Computed values

Li2NbSbO6 (space group R3) by HSE06@PBE -> computed band gap 4.69 eV
tetragonal Ti$_2$AgIn (space group No. 99), uniaxial strain ε = +2% along [100] by GGA-PBE -> density of states within about 0.2 eV of the Fermi level 0.868 states/eV per atom, mean Fermi velocity 2.908 10⁵ m/s
cubic WNi$_2$Al (space group No. 225), same cell size and shape as TiNi$_2$Al by PET-OMat-S (machine-learned potential) -> shear modulus (Hill average) 44.74 GPa, Young's modulus (Hill average) 125.7 GPa, elastic constant C11 236.4 GPa, elastic constant C12 210.3 GPa, elastic constant C44 95.32 GPa, Poisson's ratio (Hill average) 0.404
orthorhombic CsCu$_2$Cl$_3$ (space group No. 63) by SevenNet-0 (machine-learned potential) -> volume 27.1 Å³ per atom [experiment: volume = 26.32 Å³/atom (diffraction)]
tetragonal GeSi$_2$ (space group No. 119), biaxial ε$_∥$ = +1%, (001) plane by GGA-PBEsol -> energy relative to the unstrained cell 1.979 meV/atom, mean in-plane stress, positive in tension 1.509 GPa
rhombohedral RbSbF$_6$ (rubidium hexafluoroantimonate) (space group No. 148) by r²SCAN -> energy of formation -2.79 eV per atom
hexagonal Ta$_2$CrCN$_2$ (space group No. 187) by optB88-vdW -> density of states within about 0.2 eV of the Fermi level 0.457 states/eV per atom
WMoAl10 (space group P312) by EAM (force field) (remark: without LO-TO splitting) -> top optical phonon 280 cm⁻¹
cubic Tl$_2$OsBr$_6$ (space group No. 225), same cell size and shape as K$_2$OsBr$_6$ by HSEsol -> largest spin moment on one atom 1.240 μB
monoclinic GeSiN$_2$O (space group No. 8), biaxial ε$_∥$ = -3.6%, (001) plane by PET-MAD-S 1.6 (machine-learned potential) -> volume 12.2 Å³ per atom
orthorhombic MnCu$_3$ (space group No. 65), uniaxial strain ε = +0.75% along [010] by GGA-PBE (remark: not the ground state) -> net moment 0.91 μB per atom
zinc-blende CdTe (space group F-43m), +0.5% uniaxial strain along [111] by bond-order (force field) -> volume 34.2 Å³ per atom [experiment: unstrained CdTe (F-43m): volume = 34.01 Å³/atom (diffraction)]
GeBi$_2$Te$_4$, sheet, +2% uniaxial strain along the shortest lattice vector, other dimensions fixed by GGA-PBEsol -> ionization potential 5.20 eV
cubic pyrochlore calcium pyroniobate, under biaxial strain of +1% in the (110) plane, other dimensions fixed by GGA-PBEsol -> energy relative to the unstrained cell 2.694 meV/atom, mean in-plane stress, positive in tension 3.490 GPa
orthorhombic Mg$_2$TlAlBr$_8$ (space group No. 65) by GGA-PBEsol -> density 4.402 g/cm³, mean distance to the nearest neighbour 2.625 Å, lattice constant a 8.836 Å, lattice constant b 9.310 Å, lattice constant c 8.430 Å, mean distance from the Br site to its first shell of neighbours 2.801 Å
tetragonal TiPt$_2$Pd (space group No. 99), same cell size and shape as TiCo$_2$Pd by GGA-PBE -> mean distance to the nearest neighbour 2.580 Å, mean distance from the Pt site to its 12 nearest neighbours 2.696 Å
trigonal In$_2$AlSb$_2$As (space group No. 156), biaxial ε$_∥$ = -1.2%, (0001) plane by GGA-PBEsol -> volume 29.9 Å³ per atom
tetragonal W$_6$CoPt (space group No. 123) by MACE-MPA-0 (machine-learned potential) -> volume 15.1 Å³ per atom
tetragonal MgAlCH (space group No. 123), uniaxial strain ε = -1.5% along [110] by GGA-PBEsol (remark: without LO-TO splitting) -> top optical phonon 961 cm⁻¹
trigonal Hg$_2$Zn$_6$S$_7$Se (space group No. 156), biaxial ε$_∥$ = +1%, (11$\bar{2}$0) plane by Stillinger-Weber (force field) -> volume 21.7 Å³ per atom
tetragonal Hf$_2$N (dihafnium nitride) (space group No. 136), uniaxial strain ε = +2% along [001] by WC -> density of states within about 0.2 eV of the Fermi level 0.441 states/eV per atom
6H-SiC (space group P63mc), started as P63mc by r²SCAN -> energy relative to the R3m structure -0.84 meV/atom
Hf2TiVO8 (space group Pm) by GGA-PBEsol -> largest spin moment on one atom 0.695 μB
rhombohedral ordered Sn$_{2.5}$Ge$_{0.5}$C$_2$ (space group No. 160), at 20 GPa by LDA -> density of states within about 0.2 eV of the Fermi level 0.131 states/eV per atom
tetragonal Li$_2$PbNb$_2$O$_7$ (space group No. 139) by r2SCAN+rVV10 -> hole mass (harmonic mean over directions) 0.979 m_e
rocksalt titanium nitride (space group No. 225), under biaxial strain of +3.6% in the (001) plane, other dimensions fixed by SevenNet-l3i5 (machine-learned potential) -> lowest optical phonon at the zone centre (negative if imaginary) 381.0 cm⁻¹
monoclinic Nb$_2$TiRe (space group No. 10) by GGA-PBEsol -> energy of formation -0.17 eV per atom
zincblende aluminum arsenide (space group No. 216), biaxial ε$_∥$ = -1.5%, (001) plane by PBE+D3(BJ) -> energy relative to the unstrained cell 3.600 meV/atom, mean in-plane stress, positive in tension -1.712 GPa
Ta2W2CN (space group P2/m), -0.75% uniaxial strain along [100] by r²SCAN -> longest distance from Ta to its first shell of neighbours 2.154 Å, mean transverse strain 0.298 %
tetragonal Pb$_2$ZrHfO$_6$ (space group No. 123) by GGA-PBE (remark: doubtful) -> hole mass (harmonic mean over directions) 1.657 m_e
LuOs3B2 (space group P6/mmm), +1.6% biaxial strain in the (10-10) plane by r²SCAN -> volume 13.3 Å³ per atom [experiment: unstrained LuOs3B2 (P6/mmm): volume = 13.16 Å³/atom (diffraction)]
monoclinic TiPdSi$_2$ (space group No. 11), biaxial ε$_∥$ = +1.2%, (100) plane by PBEsol+SOC -> density of states within about 0.2 eV of the Fermi level 0.338 states/eV per atom